At the r²SCAN level, neutral antisite Sr on the Cs sublattice (SrCs) in tetragonal Cs2SrMgBi2 (space group No. 115) (supercell of 24 atoms) (remark: doubtful) shows a total spin magnetic moment of the cell of 0.111 μB and a maximum site-projected spin moment of 0.022 μB.
According to HSE, CsRbNa2SeS (space group Imm2) has a calculated band gap of 3.10 eV.
According to HSE, cubic MnRhNiGa(110) (space group No. 216) (6.2 Å thick) (remark: doubtful: it includes the strain energy of another functional's geometry) has a γ_surf of 1.75 J/m².
According to DFT-LDA, a (110) surface slab of MgNbCo2 (~11 Å thick, outermost Mg replaced by In) has a total magnetic moment per atom of 0.00 μB/atom.
At the GGA-PBEsol level, hexagonal SrRu2O6(10-11) (space group No. 193) (4.1 Å thick) shows a VBM depth below vacuum of 5.53 eV.
At the r²SCAN level, a neutral missing C atom (VC) (site 1 of 2) in monoclinic Hf4Ti2Al3C3 (space group No. 15) (24-atom host supercell, chemical potentials taken from the elemental phases) shows an E_f of 3.46 eV.
At the r2SCAN+D3(BJ) level, a neutral N interstitial in Hf4ZrTiN6 (space group P3) (36-atom cell, from the pure elements) shows an E_f of 2.77 eV.
At the PET-OMAD-S (machine-learned potential) level, Ta substituting for Y (13-fold site) in Y6Co2Zn (space group Immm) (1 in 24) shows a ΔE_sub of 1.10 eV.
According to DFT-LDA, orthorhombic calcium iridate (CaIrO3) (space group No. 63) has a total magnetic moment per atom of 0.09 μB/atom. Experiment gives it a saturation moment per atom of 0.008 μB (polycrystal, 5 K, SQUID magnetometry).
According to r²SCAN, the (110) surface of ZnO (space group I4/m) (11.6 Å film) has a γ_surf of 0.58 J/m².
According to GGA-PBEsol, tetragonal Ce2Fe2O3S2 (space group No. 139) has a cell parameter a of 3.892 Å, a cell length c of 16.21 Å, a calculated density of 6.817 g/cm^3, an average nearest-neighbour interatomic distance of 2.233 Å and a shortest nearest-neighbor distance of 1.946 Å. Experimentally, it has a = 4.002 Å (powder X-ray diffraction).
At the r²SCAN level, a neutral Sn interstitial in AgMnSnSe4 (space group Imma) (28-atom cell) shows an average DOS within approximately ±0.4 eV of the Fermi level of 0.275 states/eV per atom, a spin polarization around the Fermi energy of 34.96 %, a total spin magnetic moment of the cell of 15.46 μB and a maximum site-projected spin moment of 4.022 μB.
At the HSE12s level, tetragonal Sr2TiMoO6 (space group No. 123) (remark: doubtful: a missing or small moment may come from starting with too little spin, or none) shows a calculated band gap of 0.00 eV.
According to r²SCAN, the (10-10) surface of Ta3V3Rh2 (space group R32) (6.0 Å film) has a γ_surf of 2.99 J/m².
According to WC, tetragonal KTlCl4(101) (space group No. 88) (12.6 Å thick) has a VBM depth below vacuum of 6.86 eV.
At the r²SCAN level, Ag incorporated on the Zn sublattice (AgZn) in LiNbO3-type zinc metatitanate (space group No. 161) (7.14% Ag substitution) shows a calculated largest Eg near the Fermi energy of 2.435 eV and a calculated gap between the highest occupied and lowest unoccupied levels of 0.000 eV. Measurements on undoped ZnTiO3 (R-3) find a band gap of 3.1 eV.
At the r²SCAN level, the (110) surface of Ta5Mo (space group P4/mmm) (9.2 Å film) shows an average DOS within approximately ±0.2 eV of the Fermi level of 1.054 states/eV per atom.
According to r²SCAN, hexagonal Zr6GeSb2(10-10) (space group No. 189) (13.0 Å thick) has a γ_surf of 1.58 J/m².
According to GGA-PBEsol, Mn substituting for Cd in CdSe (space group Fm-3m) (1 in 16) has an average DOS within approximately ±0.4 eV of the Fermi level of 0.219 states/eV per atom, a spin polarization around the Fermi energy of 34.13 %, a total spin magnetic moment of the cell of 4.451 μB and a maximum site-projected spin moment of 4.013 μB.
According to rVV10, a neutral missing O atom (VO) (site 2 of 5) in orthorhombic CdSn7O8 (space group No. 25) (supercell of 32 atoms) (remark: doubtful: the average over energy may be far from the value at the Fermi level itself, and can even change the other way) has an average DOS within approximately ±0.4 eV of the Fermi level of 0.094 states/eV per atom.
At the HSE level, the (100) surface of InAl4P5 (space group I-4) (13.1 Å film) shows a calculated band gap of 1.30 eV.
At the r²SCAN level, Mn incorporated on the Zn sublattice (MnZn) in tetragonal Cd2HgZnTe4 (space group No. 111) (on 1 of 4 sublattice sites) shows a cell parameter a of 6.460 Å, a cell length c of 6.466 Å, an average bond length at the dopant site (4 nearest neighbors) of 2.741 Å and a change in cell volume per atom of 0.630 %.
At the BLYP level, La2W3O12 (space group C2/c) (remark: doubtful: it includes the strain energy of another functional's geometry) shows an E_form of -2.85 eV atom⁻¹. When it is measured, the formation enthalpy is -4540 kJ/mol.
At the r²SCAN level, neutral antisite Sb on the Rh sublattice (Sb_Rh) in cubic VRhSb (space group No. 216) (supercell of 24 atoms) shows a mean radial shift ⟨Δr⟩ of the defect's first neighbours (negative if inward) of 0.179 Å and a maximum host-atom displacement of 0.241 Å.